| compound | symmetry | case | observed | theory | remark | result |
|---|---|---|---|---|---|---|
| Zn$_{3}$SiAl | P6$_{3}$mc | - | - | PET-OMat-S (machine-learned potential) | doubtful: it relaxed to a cell whose proportions differ from the given one's by over 8% | mean atomic volume 15.5 Å³ per atom |
| BiSbIn2O6 | R3 | - | - | r²SCAN | - | mean atomic volume 15.1 Å³ per atom |
| Ag$_{6}$AsPS$_{8}$ | Pm | ε_[100] = -2.4%, uniaxial | - | r²SCAN | - | min. optical phonon freq. at Γ (imag. as negative) 24.79 cm^-1 |
| Al$_{2}$Ir$_{5}$La | I4/mmm | at the lattice parameters of LaPt$_{5}$Al$_{2}$ | - | HSE06 | - | density of states within about 0.2 eV of the Fermi energy 0.436 states/eV per atom |
| Zn$_{3}$Cd$_{2}$S$_{3}$Te$_{2}$ | R3m | - | - | PET-MAD-S 1.6 (machine-learned potential) | - | incompressibility 54 GPa |
| InAg$_{2}$ | Cm | - | - | PET-OMat-S (machine-learned potential) | - | mean atomic volume 19.7 Å³ per atom |
| NiPtFe | I4mm | +0.8% (110) biaxial strain | - | r²SCAN | - | lattice strain Δd/d$_{0}$ of the (110) planes -0.990 % |
| Rh$_{2}$HfSc$_{2}$ | P$\bar{3}$m1 | - | - | MACE-MPA-0 (machine-learned potential) | - | min. optical phonon freq. at Γ (imag. as negative) 109.2 cm^-1 |
| CuPt-ordered GaInP$_{2}$ | - | - | - | LDA (VWN) | doubtful: it includes the strain energy of another functional's geometry | total energy with respect to the P$\bar{4}$m2 structure 12.19 meV per atom |
| rock-salt CaTe | - | +4.5% (110) biaxial strain | unstrained CaTe (Fm-3m): volume = 31.93 Å³/atom (diffraction) | r²SCAN | - | mean atomic volume 34.7 Å³ per atom |
| Al$_{5}$P$_{3}$AsSb | R3m | - | - | PBEsol | - | mean atomic volume 22.5 Å³ per atom |
| Hg2AsI2 | P-1 | at 4 GPa | - | r2SCAN+D3(BJ) | - | min. optical phonon freq. at Γ (imag. as negative) 29.94 cm^-1 |
| Cr$_{10}$WRe | C2/m | - | - | r²SCAN | doubtful | ρ 9.443 g/cm3; average distance from each atom to its closest neighbor 2.554 Å; cell parameter a 8.379 Å; b-axis length 5.936 Å; c lattice constant 6.633 Å; lattice angle β of the conventional cell 108.4 ° |
| InSbO$_{2}$ | R$\bar{3}$m | - | - | RPA@r2SCAN | - | E$_{form}$ -1.34 eV per atom |
| AlAuZr | F$\bar{4}$3m | - | - | mTASK | - | CBM effective mass 0.42 m_e |
| V$_{2}$TiSi$_{2}$ | P4/mbm | - | - | PBEsol | - | density of states within about 0.2 eV of the Fermi energy 0.379 states/eV per atom; isotropic shear modulus μ (Hill approximation) 125.2 GPa; isotropic Young's modulus in the Voigt–Reuss–Hill (VRH) scheme 306.7 GPa; second-order elastic constant C$_{11}$ 363.4 GPa; second-order elastic constant C$_{12}$ 111.3 GPa; second-order elastic constant C$_{13}$ 108.7 GPa |
| CdMgSe$_{2}$ | P$\bar{4}$m2 | -0.75% (100) biaxial strain | - | r²SCAN | - | c lattice constant 11.95 Å; ρ 4.476 g/cm3; average distance from each atom to its closest neighbor 2.598 Å; smallest first-neighbour distance of magnesium 2.567 Å; distance from Mg to its farthest first-shell neighbor 2.580 Å; lattice strain Δd/d$_{0}$ of the (100) planes 0.733 % |
| GaZnAgSe$_{3}$ | Cm | - | - | r²SCAN | without LO-TO splitting | top zone-centre optical mode 266 cm^-1 |
| α-HgS | - | - | band gap = 2.0 eV (α (cinnabar, hexagonal)) | HSE06 | - | computed direct gap E$_{g}$,dir 2.215 eV |
| ScLaO$_{3}$ | Imma | - | - | PBEsol | - | E$_{form}$ -3.59 eV per atom |
| Al$_{2}$BAs$_{2}$Sb | Imm2 | - | - | WC | - | E$_{form}$ -0.11 eV per atom |
| beta-CuCNS | P6$_{3}$mc | - | band gap = 3.6 eV | r²SCAN | - | computed E$_{g}$ 2.17 eV |
| ZrIr2In | I4/mmm | - | - | HSE06 | - | mean atomic volume 16.9 Å³ per atom |
| Ag$_{3}$ScY$_{2}$ | P4/mmm | at the lattice parameters of Y$_{2}$ScCu$_{3}$ | - | BEEF-vdW | - | computed E$_{g}$ 0.00 eV |